Calculated properties

compound & symmetry & case & observed & theory & remark & computed energy band gap [eV] \\
\hline
tetragonal LiCdPO$_4$ & I$\bar{4}$ & -1.6% biaxial strain parallel to (110) & - & HSE06@PBE & - & 4.85 \\
tetragonal CaAl$_2$HfO$_6$ & I$\bar{4}$2m & - & - & HSE06@PBE & - & 4.99 \\
cubic Mg$_4$SnSiO$_8$ & F$\bar{4}$3m & - & - & PBE0@PBE & - & 5.49 \\
monoclinic TaVSe$_5$ & Pm & - & - & HSE03 & - & 0.59 \\
tetragonal InGa$_2$AsSb$_2$ & I$\bar{4}$m2 & ε_[100] = +0.5%, uniaxial & - & r2SCAN meta-GGA & doubtful: the gap is so narrow that the bands may be crossed or inverted & 0.04 \\
cubic Lu$_2$CaS$_4$ & Fd$\bar{3}$m & - & - & HSE06@PBE & - & 3.71 \\
orthorhombic MnNi & Amm2 & ε = +3% along [010], all other strain components zero & unstrained MnNi (L1_0, P4/mmm): band gap 0 eV (a metal, no gap) & r2SCAN meta-GGA & - & 0.00 \\
trigonal Se & P3221 & -2% biaxial strain in the (11-20) plane & unstrained Se (P3121): band gap 1.8 eV (0 K) & PBEsol+D3(BJ) & - & 0.49 \\
NaNbO3 & R3m & - & NaNbO3 (Pbcm): band gap 3.4 eV (photoconductivity) & r2SCAN meta-GGA & - & 2.82 \\
Ga2SeS & P3m1 & at 4.5 GPa & - & r2SCAN+rVV10 & - & 1.29 \\
Ga3AlP2As2 & Pmm2 & - & - & HSE06@PBE & - & 1.87 \\
tetragonal CuO & P4$_2$/mnm & - & - & r2SCAN+D3(BJ)-ATM & - & 0.00 \\
tetragonal HfSiTe & P4/nmm & ε_[110] = -1.5%, uniaxial & - & PBE+D3(BJ) & - & 0.00 \\
Zn2TiSnO6 & R3 & +1% uniaxial strain along [0001] & - & vdW-DF2 & - & 2.68 \\
orthorhombic LaZrNO$_2$ & Pmma & - & LaZrNO2 (Pnma): band gap 2.8 eV & MS2 & - & 1.49 \\
rhombohedral In$_3$ScO$_6$ & R3 & - & - & DFT (PBE) & - & 2.22 \\
Pb2SeTe & P3m1 & - & PbSe0.5Te0.5 (alloy, Fm-3m): band gap 0.3 eV (300 K, optical gap) & r2SCANh & - & 1.77 \\
TaRuN2 & P-6 & - & - & LAK & - & 0.00 \\
cubic GeSiO$_4$ & F$\bar{4}$3m & - & - & HSE06 hybrid DFT & - & 6.05 \\
monoclinic HfVSe$_4$ & C2/m & - & - & DFT (PBE) & - & 0.00 \\
HfPtSe$_3$Te & - & isolated sheet, +1.6% equibiaxial in-plane strain & - & DFT (PBEsol) & doubtful: the gap is so narrow that the bands may be crossed or inverted & 0.05 \\
AlBN2 & P3m1 & - & - & GW (G₀W₀@PBE) & - & 5.58 \\
Fe2RhCo & P4/mmm & - & - & DFT (PBE) & - & 0.00 \\
tetragonal CsLiSnN$_2$ & P$\bar{4}$m2 & +1% (001) biaxial strain, out-of-plane dimension fixed & - & DFT (PBEsol) & - & 0.43 \\
tetragonal SnCdO$_2$ & P4mm & under 3 GPa & - & LAK & - & 0.49 \\
Al4HfZrC5 & R3m & +1.5% uniaxial strain along [11-20] & - & AM05 & - & 0.00 \\
hexagonal LiSe & P6$_3$/mmc & - & - & DFT (PBE) & doubtful: the gap is so narrow that the bands may be crossed or inverted & 0.11 \\
rhombohedral perovskite CsGeCl$_3$ & - & ε_[1$\bar{1}$00] = +0.75%, uniaxial & - & HSE06@PBE & - & 2.80 \\
rhombohedral GaAlN$_2$ & R3m & - & - & PBE0@PBE & - & 4.67 \\
hexagonal WMoSe$_4$ & P$\bar{6}$m2 & under +2.4% shear between [1$\bar{1}$00] and [11$\bar{2}$0] & Mo0.5W0.5Se2 (monolayer, P63/mmc): optical gap 1.57 eV (monolayer, 300 K, photoluminescence) & PBE0@PBE & - & 1.85 \\
trigonal ZnSiN$_2$ & P3m1 & - & - & B3LYP & - & 2.49 \\
SnBr2 & Pnma & -3.6% biaxial strain in the (001) plane & unstrained SnBr2 (Pnma): band gap 3.4 eV (powder, 300 K, diffuse reflectance) & DFT-LDA & - & 2.19 \\